CaLaMn4Ge4 (space group P4/mmm) by rev-vdW-DF2 (remark: doubtful: it includes the strain energy of another functional's geometry) => formation energy -0.40 eV/atom
CaNiPt3S5O3 (space group Cm) by BLYP (remark: not the ground state) => largest spin moment on one atom 1.251 μB
BaCdPCl (space group R3m), on the lattice of BaSrPCl by DFT (r2SCAN) => bulk modulus 11 GPa
tetragonal Hg<sub>3</sub>Zn<sub>2</sub>S<sub>5</sub> (space group I-4m2, No. 119), [001] axis strained uniaxially by +1% by hybrid DFT (HSE06) => calculated band gap 1.26 eV
monoclinic Cu<sub>3</sub>AsS<sub>3</sub>Se (space group Cm, No. 8) by r²SCAN-L => density of states within about 0.4 eV of the Fermi level 0.269 states/eV per atom
tetragonal silver gallium sulfide, [100] axis strained uniaxially by +2% by SOGGA11 => energy relative to the unstrained cell -10.51 meV/atom, uniaxial stress, positive in tension 0.394 GPa
rhombohedral tellurium (space group R-3, No. 148) by PET-OMAD-S (machine-learned potential) => volume 32.9 Å³/atom; vs measured: Te (P3121): volume 33.99 Å³/atom (diffraction)
tetragonal W<sub>5</sub>Ta (space group P4/mmm, No. 123) by DFT (r2SCAN) => lattice constant a 3.187 Å, lattice constant c 9.605 Å, density 18.73 g/cm³, mean distance to the nearest neighbour 2.754 Å, shortest distance from Ta to its first shell of neighbours 2.792 Å, longest distance from Ta to its first shell of neighbours 2.792 Å
tetragonal BaSrPb (space group P4/nmm, No. 129) by HISS => lowest optical phonon at the zone centre (negative if imaginary) 33.56 cm⁻¹
trigonal Zr<sub>2</sub>Pt<sub>2</sub>Se<sub>5</sub>Te<sub>3</sub> (space group P3m1, No. 156), under biaxial strain of +2.4% in the (0001) plane, other dimensions fixed by HSE06+D3(BJ) => calculated band gap 0.00 eV
BaGa2P2O7 (space group R32) by DFT (PBEsol) (remark: doubtful: the cell's symmetry or starting geometry may have kept it from a lower structure) => hole mass (harmonic mean over directions) 1.191 m_e
NaPuCO5 (space group P63/mmc) by MACE-MPA-0 (machine-learned potential) => bulk modulus 38 GPa
trigonal PoAsBr (space group P3m1, No. 156) by rev-vdW-DF2 (remark: without LO-TO splitting) => highest zone-center phonon frequency 202 cm-1
hexagonal cesium vanadium trichloride (space group P6<sub>3</sub>/mmc, No. 194), +0.5% biaxial strain parallel to (0001) by hybrid DFT (HSE06) (remark: doubtful: the run may have ended in a false, metastable or unconverged electronic or spin state) => largest spin moment on one atom 2.093 μB; vs measured: unstrained CsVCl3 (P63/mmc): ordered moment 1.97 μB (for V, neutron diffraction)
tetragonal HfTiIr<sub>4</sub>Zn<sub>2</sub> (space group I-4m2, No. 119), -0.8% biaxial strain parallel to (001) by DFT (PBEsol) => density of states within about 0.4 eV of the Fermi level 0.354 states/eV per atom, energy relative to the unstrained cell 0.990 meV/atom, mean in-plane stress, positive in tension -0.890 GPa
orthorhombic BeHgGe<sub>2</sub>P<sub>4</sub> (space group Fmm2, No. 42) by B3LYP (remark: doubtful: it includes the strain energy of another functional's geometry) => energy relative to the I-4 order 6.402 meV/atom
tetragonal LiCaBN<sub>2</sub> (space group I-4m2, No. 119) by AM05+U => elastic constant C33 94.44 GPa, elastic constant C44 6.25 GPa, Poisson's ratio (Hill average) 0.402, longitudinal speed of sound in a polycrystal 6.692 km/s, transverse speed of sound in a polycrystal 2.707 km/s, elastic Debye temperature 361.7 K
tetragonal Fe<sub>2</sub>Ni<sub>9</sub>Ge (space group P4/mmm, No. 123) by DFT (r2SCAN) => transverse speed of sound in a polycrystal 3.399 km/s, elastic Debye temperature 508.6 K
monoclinic Rh<sub>6</sub>Pt (space group C2/m, No. 12) by DFT (r2SCAN) => formation energy -0.01 eV/atom
tetragonal RuNi<sub>2</sub>Pt<sub>2</sub>Pd (space group P4/mmm, No. 123) by PET-OMat-S (machine-learned potential) => volume 13.7 Å³/atom
tetragonal Na<sub>2</sub>HI (space group P4/mmm, No. 123) by hybrid DFT (HSE06) => density 2.604 g/cm³, mean distance to the nearest neighbour 3.001 Å, lattice constant a 4.298 Å, lattice constant c 6.002 Å, mean distance from the I site to its 6 nearest neighbours 3.026 Å
triclinic C<sub>20</sub>H<sub>14</sub>F<sub>4</sub>O<sub>4</sub> (space group P-1, No. 2), at p = 2 GPa by CHGNet 0.3.0+D3(BJ) (machine-learned potential) => lowest optical phonon at the zone centre (negative if imaginary) 50.54 cm⁻¹
monoclinic CuNiO<sub>2</sub> (space group C2/m, No. 12) by vdW-DF-cx => calculated band gap 0.00 eV; vs measured: CuNiO2 (phase not stated): band gap 2.4 eV (sol-gel film, grain size 115 nm)
monoclinic MgLi<sub>2</sub>SiS<sub>2</sub>Se<sub>2</sub> (space group C2, No. 5) by hybrid DFT (HSE06) => volume 21.6 Å³/atom